crystal	space group	system	functional	remark	result	experiment
rhombohedral Ca2AlBiO6	No. 146	-	DSH	-	calculated smallest valence-to-conduction band gap at the same k-point 4.762 eV	-
monoclinic InAlTe3	No. 11	under +1.2% shear between [010] and [001]	HSE06+D3	-	calculated smallest valence-to-conduction band gap at the same k-point 1.297 eV; energy relative to the unstrained structure 0.078 meV atom⁻¹; shear stress τ 0.059 GPa	-
rhombohedral Ba3Lu4O9	No. 148	-	hybrid DFT (HSE06)	-	calculated smallest valence-to-conduction band gap at the same k-point 4.981 eV	Ba3Lu4O9 (R3): band gap 5.64 eV (powder, diffuse reflectance)
tetragonal Na2Cd2F4BrCl	No. 107	-	r²SCAN+D4	-	calculated smallest valence-to-conduction band gap at the same k-point 3.518 eV	-
tetragonal BaTiO3	P4mm	-	HISS	-	calculated smallest valence-to-conduction band gap at the same k-point 4.586 eV	smallest direct gap 3.05 eV (298 K, optical absorption)
Ag2ZnSiS2Se2	Fmm2	-	DFT-PBEsol	-	calculated smallest valence-to-conduction band gap at the same k-point 0.616 eV	-
monoclinic Cd3BiClI2	No. 6	-	B1WC	-	calculated smallest valence-to-conduction band gap at the same k-point 0.840 eV	-
rhombohedral ZnSiN2	No. 166	+1% axial strain along [11-20] at fixed cross-section	DFT (r2SCAN)	-	calculated smallest valence-to-conduction band gap at the same k-point 3.325 eV	-
monoclinic Ca2InSbO6	No. 12	(100)-plane biaxial strain: +1.6%, cell clamped out of plane	DFT (LDA)	-	calculated smallest valence-to-conduction band gap at the same k-point 2.160 eV	unstrained Ca2InSbO6 (P21/c): band gap 4.5 eV (powder, diffuse reflectance)
tetragonal MgB2GeN4	No. 121	uniaxial strain ε = -1.2% along [100]	TASK	-	calculated smallest valence-to-conduction band gap at the same k-point 4.375 eV	-
orthorhombic Al3PSb2	No. 44	-	hybrid DFT (HSE06)	-	calculated smallest valence-to-conduction band gap at the same k-point 1.476 eV	-
tetragonal InAl4As4Sb	No. 119	-	LAK	-	calculated smallest valence-to-conduction band gap at the same k-point 1.550 eV	-
CsCl-type KH	Pm-3m	-	rSCAN	-	calculated smallest valence-to-conduction band gap at the same k-point 4.141 eV	-
LiZnPO4	I-4	-	DFT-PBEsol	-	calculated smallest valence-to-conduction band gap at the same k-point 5.087 eV	-
tetragonal LuZnNO	No. 123	-	DFT (r2SCAN)	-	calculated smallest valence-to-conduction band gap at the same k-point 0.436 eV	-
delafossite CuGaO2	R-3m	+1% biaxial strain in the (10-10) plane, other dimensions held	evGW0@PBEsol	-	calculated smallest valence-to-conduction band gap at the same k-point 3.372 eV	unstrained CuGaO2 (Pna21): band gap 1.47 eV (powder, diffuse reflectance absorption edge)
orthorhombic PtSiS	No. 29	at a pressure of 15 GPa	DFT (r2SCAN)	-	calculated smallest valence-to-conduction band gap at the same k-point 2.245 eV	-
Ca4AsSbO	I4mm	-	DFT (r2SCAN)	-	calculated smallest valence-to-conduction band gap at the same k-point 1.696 eV	-
β-SeO2	-	under biaxial strain of -1.6% in the (001) plane	HSE06+D3(BJ)	-	calculated smallest valence-to-conduction band gap at the same k-point 5.589 eV; energy relative to the unstrained structure 2.353 meV atom⁻¹; half-trace of the in-plane stress tensor (compression negative) -1.716 GPa	-
gamma-N	-	-	HSE06+D3	-	calculated smallest valence-to-conduction band gap at the same k-point 9.376 eV	N2 (Pa-3): optical gap 8.5 eV (film, 6 K, VUV absorption)
monoclinic InGaY4P6	No. 8	-	hybrid DFT (HSE06)	-	calculated smallest valence-to-conduction band gap at the same k-point 0.422 eV; harmonic average of the effective mass of holes over crystal directions 0.238 mₑ	-
orthorhombic HfO2	No. 31	-	GW (G₀W₀@LDA)	doubtful: the k-points may have missed a band edge, or a crossing of bands	calculated smallest valence-to-conduction band gap at the same k-point 5.973 eV	HfO2 (phase not stated): smallest direct gap 5.9 eV
NaAuS2	P4/mbm	-	HSEsol	-	calculated smallest valence-to-conduction band gap at the same k-point 1.874 eV	-
tetragonal Rb2CdGeSe4	No. 121	keeping the K2CdGeSe4 lattice	hybrid DFT (HSE06)	-	calculated smallest valence-to-conduction band gap at the same k-point 2.995 eV	-